crystal  space group  system  method  remark  result  experiment
MgCdSe<sub>2</sub>  P3m1  P dopant on a Se site (next to 1 Cd and 3 Mg), P doping level: 12.5%  GGA-PBE  doubtful: the moment doesn't fit the electron count, so bands are partly filled on this k-mesh  calculated largest energy gap near the Fermi level 1.225 eV; calculated energy of the lowest unoccupied state relative to the highest occupied state 0.000 eV  -
Zr3CN  R3c  F substituting for C, 1 in 6  r²SCAN  -  cell parameter a 5.707 Å; unit-cell edge length c 15.94 Å; average distance from the dopant site to its 6 nearest neighbors 2.400 Å; change in cell volume per atom 0.196 %  -
CdZn<sub>4</sub>Se<sub>5</sub>  R3m  (11-20) face, 8.1 Å thick  LDA  doubtful: it includes the strain energy of another functional's geometry  surface energy σ 0.47 J m-2  -
TiMoFe2  P4/mmm  -  EAM (force field)  without LO-TO splitting  highest phonon wavenumber at q = 0 (without LO–TO splitting) 270 cm-1  -
AgCu2Sn  Ama2  (100) surface, 6.7 Å film  PBEsol+D3(BJ)  -  D(E) averaged from about 0.2 eV below to about 0.2 eV above E<sub>F</sub> 0.405 states/eV per atom  -
HfNbCN  P-6m2  (11-20) surface, 5.6 Å film  GGA-PBEsol  -  work function Φ 2.96 eV  -
In<sub>2</sub>SeS  P6<sub>3</sub>mc  -  PBE+D3(BJ)  -  calculated band gap 0.57 eV  -
In3Ga3S2Se4  Cm  sheet, 1 layer  rev-vdW-DF2  -  calculated smallest direct gap 1.644 eV  -
rhombohedral K<sub>2</sub>Sn<sub>2</sub>O<sub>3</sub>  R-3m  -  GGA-PBEsol  doubtful  average electronic part of the relative permittivity 5.454; isotropically averaged refractive index n(λ → ∞) 2.335  -
TiVO<sub>3</sub>  R3c  Hf dopant on a Ti site, site fraction 1/8  GGA-PBE  -  cell parameter a 5.048 Å; unit-cell edge length c 14.25 Å; average distance from the dopant site to its 6 nearest neighbors 2.092 Å; change in cell volume per atom 1.525 %  -
rutile-type SiO<sub>2</sub>  -  P dopant on an O site, site fraction 1/16  GGA-PBEsol  -  total spin moment m<sub>s</sub> of the cell 1 μ_B; largest atomic spin magnetic moment 0.399 μ_B  -
Au<sub>2</sub>BrCl  I4<sub>1</sub>md  -  GGA-PBE  -  electron effective mass 1.07 m₀  -
Hf4Si3GeO16  P-43m  -  r2SCAN0  -  calculated band gap 7.31 eV  -
Na<sub>2</sub>NiF<sub>6</sub>  Fm-3m  -  PET-MAD-S 1.6 (machine-learned potential)  -  average volume per atom 11.9 Å³/atom  -
ZrSnSe<sub>2</sub>S<sub>2</sub>  -  atomically thin sheet  r²SCAN  -  work function Φ 6.04 eV  -
Pt<sub>3</sub>SSe<sub>5</sub>  P3m1  neutral Se on the S site, 36-atom simulation cell, with respect to the elemental phases  optB88-vdW  doubtful: it includes the strain energy of another functional's geometry  defect formation enthalpy ΔH<sub>f</sub> 0.35 eV  -
Ga<sub>3</sub>Te<sub>2</sub>Se  -  atomically thin sheet  LDA  -  VBM depth below vacuum 5.24 eV  -
RuCoGeSi  P2<sub>1</sub>  (100) face, 9.3 Å thick  r²SCAN  -  calculated band gap 0.00 eV  -
VPtSe₂Te₂  Pm, #6  nitrogen-for-selenium substitution (N_{Se}) (next to 2 Pt and 1 V), site fraction 1/8  PBE+D3(BJ)  -  cell parameter a 5.780 Å; lattice constant b 3.697 Å; unit-cell edge length c 6.055 Å; average distance from the dopant site to its 3 nearest neighbors 2.083 Å; change in cell volume per atom -1.789 %  -
NbSSe  R3m  -  LDA  -  D(E) averaged from about 0.2 eV below to about 0.2 eV above E<sub>F</sub> 0.890 states/eV per atom; mean Fermi velocity ⟨v<sub>F</sub>⟩ 2.316 10⁵ m/s  -
ScInGaN<sub>3</sub>  P3m1  Ge dopant on a Ga site, site fraction 1/4  r²SCAN  doubtful: it includes the strain energy of another functional's geometry  substitution energy E<sub>sub</sub> 1.66 eV  -
In<sub>3</sub>Ga<sub>2</sub>AlP<sub>6</sub>  P3m1  neutral Ga interstitial, 36-atom host supercell  LAK  doubtful  calculated largest energy gap near the Fermi level 0.891 eV  -
CrB-type NiB  -  (001) face, 6.0 Å thick  GGA-PBE  -  calculated band gap 0.00 eV  bulk NiB (Cmcm): band gap 0 eV (metallic, no gap)
ZnGeCl<sub>6</sub>  -  atomically thin sheet  GGA-PBEsol  -  electron affinity χ 5.25 eV  -
ferroelectric LiNbO<sub>3</sub>  R3c  -  PET-MAD-S 1.6 (machine-learned potential)  -  average volume per atom 10.5 Å³/atom  volume 10.62 Å³/atom (300 K, diffraction)
PdCd3  Pm-3m  Cu substituting for Pd, 1 in 8  GGA-PBE  doubtful: it includes the strain energy of another functional's geometry  substitution energy E<sub>sub</sub> 1.14 eV  -
HfZrMo<sub>4</sub>  F-43m  -  GGA-PBEsol  -  cell parameter a 7.514 Å  -
InAl<sub>3</sub>As<sub>4</sub>  Amm2  -  HSE03  -  calculated band gap 1.70 eV  -
La3Sc2GaTe9  P31m  -  PBE0  doubtful: it includes the strain energy of another functional's geometry  alloy formation enthalpy from the P3m1 parent compounds LaScTe<sub>3</sub> and LaGaTe<sub>3</sub> -0.017 meV/atom  -
PbBr<sub>2</sub>  R-3m  atomically thin sheet, 1-layer  HSE06@PBE  -  electron affinity χ 3.97 eV  -
ZnSiSb<sub>2</sub>  R3m  (11-20) face, 4.3 Å thick  GGA-PBEsol  -  surface energy σ 0.44 J m-2  -
SnGeS<sub>2</sub>Se<sub>2</sub>  -  atomically thin sheet  PBE+D3(BJ)  -  electron affinity χ 5.38 eV  -